Computed values

Compound; Space group; Case; experiment; Method; Remark; Result
triclinic PdTe₂Br₆; P1̄; P = 8 GPa; -; DFT (LDA); -; calculated smallest valence-to-conduction band gap at the same k-point 0.871 eV
hexagonal TlYbSe₂; P6₃/mmc; in the unit cell of CsYbSe₂; -; DFT-HSE06; 4f levels left out; "calculated smallest valence-to-conduction band gap at the same k-point 2.830 eV; direction-averaged hole mass m_h (harmonic mean) 0.333 m₀"
tetragonal Sr₂SnO₄ (strontium orthostannate); P4₂/ncm; uniaxially strained by -1% along [001]; unstrained Sr2SnO4 (Cmce): optical gap = 4.6 eV (roughly, at an unstated temperature, by optical absorption); DFT-r2SCAN; -; calculated smallest valence-to-conduction band gap at the same k-point 3.606 eV
orthorhombic C₂F₃N; Cmc2₁; P = 3 GPa; -; HSE06+D3; -; calculated smallest valence-to-conduction band gap at the same k-point 8.713 eV
scheelite-type barium tungstate; I4₁/a; uniaxially strained by -2.4% along [001]; -; GW (G₀W₀@r²SCAN); -; calculated smallest valence-to-conduction band gap at the same k-point 7.241 eV
Sc2SnGeO5; P3m1; -; -; rev-vdW-DF2; -; calculated smallest valence-to-conduction band gap at the same k-point 0.229 eV
rhombohedral AuNbN₂; R3̄m; -; -; SCAN; -; calculated smallest valence-to-conduction band gap at the same k-point 0.250 eV
YRhH6; R-3m; -; -; DFT-HSE06; -; calculated smallest valence-to-conduction band gap at the same k-point 2.971 eV
monoclinic Si₈H₁₉AlCl₂N₂; P2₁; -; -; DD-RSH-CAM+SOC; -; calculated smallest valence-to-conduction band gap at the same k-point 6.233 eV
CaGa2Te4; Cccm; -; -; HSE06@PBE; -; calculated smallest valence-to-conduction band gap at the same k-point 1.170 eV
monoclinic SnH₂F₂; C2/c; -; -; GW (G₀W₀@r²SCAN); -; calculated smallest valence-to-conduction band gap at the same k-point 8.517 eV
Ga2InP2As; Pmm2; -; -; r²SCAN50; -; calculated smallest valence-to-conduction band gap at the same k-point 3.749 eV
monoclinic C₂H₆Zn; P2₁/c; -; -; DD-r²SCANH; -; calculated smallest valence-to-conduction band gap at the same k-point 7.511 eV
rhombohedral Sc₅CuSe₆S₂; R3m; -; -; N12-SX; -; calculated smallest valence-to-conduction band gap at the same k-point 1.890 eV
monoclinic C₆Br₄O₆Ru₂; C2/m; P = 2 GPa; -; evGW0@r²SCAN; -; calculated smallest valence-to-conduction band gap at the same k-point 4.959 eV
Ba2HgSbBi; Cmc21; +1.5% biaxial strain in the (001) plane; -; DFT-r2SCAN; doubtful: the gap is so narrow that the bands may be crossed or inverted; calculated smallest valence-to-conduction band gap at the same k-point 0.114 eV
tetragonal Pb₂CdS₃; I4/mmm; -; -; PBE0-1/3+SOC; -; calculated smallest valence-to-conduction band gap at the same k-point 1.887 eV
tetragonal CuGa₂SbS₂; I4̄m2; -; -; DFT-HSE06; -; calculated smallest valence-to-conduction band gap at the same k-point 0.360 eV
monoclinic Pb₅SnS₆; P2/m; P = 3 GPa; -; DFT-HSE06; -; calculated smallest valence-to-conduction band gap at the same k-point 0.274 eV
LiCd2GaS4; I-4; +1.5% biaxial strain in the (001) plane; -; HSEsol; -; calculated smallest valence-to-conduction band gap at the same k-point 2.778 eV
4H-SiC; P63mc; -; SiC (3C, F-43m): smallest direct gap = 5.8 eV (X5v-X1c critical point transition, assigned with band calculation, reflectivity); DFT-r2SCAN; -; calculated smallest valence-to-conduction band gap at the same k-point 3.790 eV
hexagonal LiO; P63/mmc; -; optical gap = 3.0 eV (powder, 295 K, UV/Vis diffuse reflectance); HSE06@PBE; -; calculated smallest valence-to-conduction band gap at the same k-point 4.434 eV
cubic Ag₁₅P₄S₁₆Cl₃; I4̄3d; (110) biaxial strain, ε = -1.5%; -; r²SCANh; -; calculated smallest valence-to-conduction band gap at the same k-point 2.510 eV
monoclinic Ge₂H₁₂B₂N₂; P2₁/c; P = 2 GPa; -; DFT-HSE06; -; calculated smallest valence-to-conduction band gap at the same k-point 4.710 eV